Computed values

Measurements on Al2O3 (R-3c) find a volume of 8.49 Å³/atom (298 K, diffraction). When CaIrO3-type Al<sub>2</sub>O<sub>3</sub> (space group Cmcm) is calculated with r²SCAN, the cell volume per atom is 8.2 Å³/atom.

We ran r²SCAN on ScTi<sub>3</sub>N<sub>5</sub> (space group Cmc2<sub>1</sub>) and found that its calculated smallest valence-to-conduction band separation at the same k-point is 0.75 eV.

When RuAl<sub>2</sub>Ge (space group Cmcm) (non-spin-polarized) is calculated with r²SCAN, the cell volume per atom is 15.4 Å³/atom.

We ran r²SCAN on the KNa<sub>2</sub>P (111) surface (space group Fm-3m) and found that its valence band maximum below the vacuum level is 1.90 eV.

We ran r²SCAN on TiGe (space group Cmcm) (non-spin-polarized) and found that its formation energy per atom is -0.62 eV/atom.

We ran PBEsol+DMFT at 600 K on CaMnN<sub>2</sub> (space group Fdd2) (double counting: following, bands: pbesol, kelvin: 600) and found that its DMFT magnetic-ion character of the band-edge states (lesser of the two edge values, 0 if there is no gap or a broad band defines it) is 0.00 %.

When CrFeGe (space group Pmmn) is calculated with r²SCAN, the highest magnetic moment on any atom is 2.49 μ_B, the volume magnetization μ<sub>0M</sub> is 0.00 T and the magnitude of the spin polarization at the Fermi level is 0.00 %.

We ran r²SCAN on NbMoSn<sub>2</sub> (space group P2/c) and found that its magnetization M is 0.00 μB/atom.